* W2Se (space group C2/m): PET-OMat-S (machine-learned potential) formation enthalpy 0.11 eV per atom
* monoclinic BaBiO3 (space group C2/m), +1.8% shear strain between [010] and [100]: DFT-r2SCAN mean nearest-neighbor separation 2.262 Å, minimum first-shell coordination distance d_min of Ba 2.698 Å, maximum first-shell Ba–neighbour separation r_max 2.899 Å
* PbAl2ZrO6 (space group R32): mTASK calculated smallest valence-to-conduction band gap at the same k-point 3.832 eV
* CrCo2Ni9 (space group P4/mmm): MEAM (force field) bulk elastic modulus 193 GPa
* Nb4Ge2BC (space group P312): DFT (LDA) density of electronic states g(E) within roughly 0.4 eV on either side of the Fermi level 0.421 states/eV per atom
* Co7Ga (space group I4/mmm): rMS-RPBEl (remark: doubtful: it includes the strain energy of another functional's geometry) formation enthalpy -0.07 eV per atom
* Gd3O (space group P6322): DFT-r2SCAN bulk elastic modulus 65 GPa
* NaInO2 (space group R-3m), -0.8% uniaxial deformation along [1-100]: DFT-PBEsol average volume per atom 12.4 Å³ per atom
* PbSnS2 (space group Amm2): DFT (LDA) average volume per atom 23.3 Å³ per atom
* ordered HgSe0.125Te0.875 (space group Fmm2), lattice parameters set to Cd8SeTe7 values: DFT-HSE06 calculated bandgap energy 0.00 eV
* BeMgO2 (space group I-42d): DFT-PBEsol bulk elastic modulus 158 GPa
* Co3RuNi4Si4 (space group P-1), under biaxial strain of -2% in the (100) plane: DFT-PBEsol average volume per atom 10.6 Å³ per atom
* BaZrO3 (space group I4/mcm), applied [100]–[001] shear of +6.75%: DFT-r2SCAN calculated smallest valence-to-conduction band gap at the same k-point 3.452 eV [experiment: unstrained BaZrO3 (cubic perovskite, Pm-3m): smallest direct gap 5.3 eV (Γ-Γ)]
* Ni3Cu2 (space group R-3m): TM (remark: doubtful: it includes the strain energy of another functional's geometry) formation enthalpy 0.01 eV per atom
* Ca3CoO (space group Pm-3m), spins 120° spiral: DFT-HSE06 magnetic moment per atom 0.00 Bohr magnetons per atom
* BaNiF6 (space group R-3m), under biaxial strain of +1.5% in the (0001) plane: AM05 direction-averaged hole mass m_h (harmonic mean) 5.477 m_0
* TiMn2Ga (space group Fm-3m): DFT-r2SCAN (remark: doubtful) bulk elastic modulus 88 GPa
* CdHfF6 (space group P4/mmm), -0.75% biaxial strain in the (001) plane: DFT-PBEsol n(193 nm) 1.658, 193 nm extinction coefficient 0.202
* CoRu6Cu5 (space group Immm): PET-OMat-S (machine-learned potential) (remark: without LO-TO splitting) top zone-centre optical mode 248 cm^-1
* Sc2Ag2Cu2CdIn (space group P-4m2): DFT-HSE06 formation enthalpy -0.28 eV per atom
* Be3HgS4 (space group P-43m), lattice parameters set to Be3HgSe4 values: DFT-HSE06 calculated smallest valence-to-conduction band gap at the same k-point 3.000 eV, direction-averaged hole mass m_h (harmonic mean) 0.484 m_0, polycrystalline shear modulus in the Voigt-Reuss-Hill approximation 33.75 GPa, aggregate Young's modulus Y (VRH) 79.98 GPa, stiffness matrix element C11 84.52 GPa, stiffness matrix element C12 21.23 GPa
* Ru7Ir3 (space group P-6m2): PET-OMat-S (machine-learned potential) (remark: without LO-TO splitting) top zone-centre optical mode 260 cm^-1
* Hf2PtSe3Te3 (space group Cm), +0.8% uniaxial deformation along [100]: rev-vdW-DF2 calculated bandgap energy 0.23 eV
* C3H9ISn (space group P21/m), under 4.5 GPa: r²SCAN+D3(BJ) average volume per atom 10.1 Å³ per atom
* NbWRuCu5 (space group Pmm2): MACE-MPA-0 (machine-learned potential) formation enthalpy 0.27 eV per atom
* MoTe2, two-dimensional crystal, +0.8% in-plane biaxial strain: DFT-r2SCAN mean nearest-neighbor separation 2.743 Å, thickness d from the bottommost to the topmost atom 4.082 Å, minimum first-shell coordination distance d_min of Te 2.698 Å, maximum first-shell Te–neighbour separation r_max 2.849 Å
* C2H6O6 (space group P21/c): rVV10 formation enthalpy -1.09 eV per atom [experiment: formation enthalpy -1426 kJ/mol (298 K, combustion calorimetry)]
* Ti5In4Si (space group P4/mmm): OFR2 density of electronic states g(E) within roughly 0.2 eV on either side of the Fermi level 0.713 states/eV per atom
* Hf2VTe6 (space group C2/m): rev-vdW-DF2 formation enthalpy -0.61 eV per atom
* Sc4Sb3Se (space group Cmmm): PET-OMAD-S (machine-learned potential) bulk elastic modulus 73 GPa
* BaZrS4 (space group C2/c): DFT-r2SCAN (remark: doubtful) direction-averaged hole mass m_h (harmonic mean) 1.246 m_0
* Pb2Zn3STe4 (space group R3m): DFT-r2SCAN formation enthalpy -0.44 eV per atom